CaMn2Sb2 in P21/m by HSE06 (remark: doubtful) => E<sub>f</sub> -0.56 eV/atom
AlGa7N8 in P3m1 by r2SCAN+rVV10 (remark: doubtful: it includes the strain energy of another functional's geometry) => excess enthalpy over a mechanical mixture of P63mc AlN and P63mc GaN 1.971 meV/atom
Ti2WAl5 in Pmmm by SCAN => volume 15.4 Å³/atom
NaSr<sub>2</sub>O<sub>6</sub>I in R-3, rhombohedral by SevenNet-l3i5+D3(BJ) (machine-learned potential) => volume 13.7 Å³/atom
TiSnTaSe<sub>6</sub> in P3m1, trigonal by r2SCAN+rVV10 => E<sub>f</sub> -0.85 eV/atom
ordered In<sub>0.4</sub>Al<sub>0.6</sub>Sb in R3m, rhombohedral by PET-OMat-S (machine-learned potential) => mean phonon thermal conductivity κ<sub>ph</sub> at a temperature of 300 K 11.04 W/(m·K), κ<sub>ph</sub>(300 K) perpendicular to the c axis 12.61 W/(m·K), c-axis lattice thermal conductivity at room temperature 7.895 W/(m·K), lattice thermal conductivity (κ<sub>xx</sub> + κ<sub>yy</sub> + κ<sub>zz</sub>)/3 at room temperature with one isotope per element 11.15 W/(m·K)
zinc-blende CdSe in F-43m by LDA => volume 27.0 Å³/atom [lab value: CdSe (P63mc): volume 28.05 Å³/atom (diffraction)]
CoCuAg<sub>8</sub> in Cmmm, orthorhombic by PET-OMat-S (machine-learned potential) (remark: not the ground state) => E<sub>f</sub> 0.14 eV/atom
LuCo2B2 in Fddd by SevenNet-l3i5 (machine-learned potential) => VRH shear modulus G 41.24 GPa, Hill-averaged Young's modulus 114.5 GPa, Voigt-Reuss-Hill Poisson ratio ν<sub>VRH</sub> 0.389, aggregate compressional wave velocity V<sub>P</sub> 5.061 km/s, transverse elastic wave velocity in the polycrystal 2.161 km/s, θ<sub>D</sub> from the mean sound velocity 319.2 K
LaCuO<sub>3</sub> in Ama2, orthorhombic by LDA (remark: doubtful) => CBM effective mass 2.96 m_e
Pb<sub>3</sub>CGe<sub>2</sub> in I-4m2, tetragonal by HSE06 => volume 26.9 Å³/atom
VO (vanadium(II) oxide) in P4/nmm, tetragonal by MN12-SX => computed E<sub>gap</sub> 0.00 eV
CaSn2Te3 in P-3m1 by LDA => CBM effective mass 0.15 m_e
In4AlSb3P2 in Cm by PBEsol => B<sub>0</sub> 52 GPa
RbAlAsH in P3m1 by PBEsol => E<sub>f</sub> -0.45 eV/atom
TaMo<sub>4</sub> in P-1, triclinic by BEEF-vdW => DOS near E<sub>F</sub> (about ±0.4 eV) 0.531 states/eV per atom